Computed values

## Sr₂CeSnO₆ (P4/mmm, no. 123), external pressure of 3 GPa
PBEsol results
volume: 15 Å³/atom

## PrBiTe₂Cl₂ (P4mm, no. 99)
SevenNet-0+D3(BJ) (machine-learned potential) results
volume: 28 Å³/atom

## simple cubic Bi (Pm-3m)
SCAN results
volume: 34 Å³/atom
measured: Bi (R-3m): volume = 34.99 Å³/atom (4 K, diffraction)

## AgMg₂GaSe₄ (Pmn2₁, no. 31), +1.2% equibiaxial strain in (010)
LDA results
volume: 25 Å³/atom

## ordered WS₁.₇₅Se₀.₂₅ (P3m1, no. 156)
SevenNet-0+D3(BJ) (machine-learned potential) results
volume: 18 Å³/atom

## B₃N₂As (Imm2, no. 44)
GFN1-xTB (tight binding) results
volume: 8 Å³/atom

## wurtzite InP (P6₃mc, no. 186)
GFN1-xTB (tight binding) results
volume: 27 Å³/atom
measured: InP (F-43m): volume = 25.27 Å³/atom (diffraction)

## L11 NiCu (R-3m, no. 166), external pressure of 2 GPa
r2SCAN+rVV10 results
volume: 11 Å³/atom

## face-centered cubic Pt
GFN1-xTB (tight binding) results
volume: 17 Å³/atom
measured: volume = 15.08 Å³/atom (diffraction)

## Ba₂ZrTiO₆ (Fm-3m, no. 225)
rigid-ion Morse (force field) results
volume: 14 Å³/atom

## FePtNi (P3m1, no. 156)
EAM (force field) results
volume: 12 Å³/atom

## PbSnS2 (Cm), -1.5% biaxial strain in the (010) plane
PBE results
volume: 26 Å³/atom